Calculations on Na2AgNbS4 (I-42m) with r2SCAN meta-GGA yield an average volume per atom of 21.5 Å3/atom. Calculations on C3H19NNa2O12P2 (P-1) with r2SCAN+rVV10 yield an average volume per atom of 8.2 Å3/atom. As measured, C3H19NNa2O12P2 (P-1) has a volume of 8.58 Å³/atom (293 K, diffraction). Calculations on Sr2BN2I (P21/m) with r2SCAN meta-GGA yield an average volume per atom of 24.1 Å3/atom. Experimentally, it has a volume of 23.97 Å³/atom (diffraction). Calculations on Na2BeH4 (Pnma) with r2SCAN meta-GGA yield an average volume per atom of 10.4 Å3/atom. With r2SCAN meta-GGA, we obtain for RuIrPd (P3m1) an average volume per atom of 14.2 Å3/atom. With r2SCAN meta-GGA, we obtain for K2Hg2IrO6 (C2/m) an average volume per atom of 19.1 Å3/atom. Calculations on CaAg3F6 (Cmmm) with r2SCAN meta-GGA yield an average volume per atom of 15.8 Å3/atom. Calculations on Cs3Nd2BiSe6 (C2/m) with r2SCAN+rVV10 yield an average volume per atom of 34.0 Å3/atom. Calculations on Hf3VMn8 (Cm) with r2SCAN meta-GGA yield an average volume per atom of 15.4 Å3/atom. With r2SCAN meta-GGA, we obtain for Hf3TiCr8 (P3m1) an average volume per atom of 14.6 Å3/atom. Calculations on TbHoCl6 (C2) with r2SCAN+rVV10 yield an average volume per atom of 29.8 Å3/atom. With r2SCAN meta-GGA, we obtain for Ta3NbPt (P21/m) an average volume per atom of 17.4 Å3/atom.